With vdW-DF, we obtain for theta-Al2Cu a volume of 15.8 Å³/atom. When it is measured, the volume is 14.96 Å³/atom (diffraction).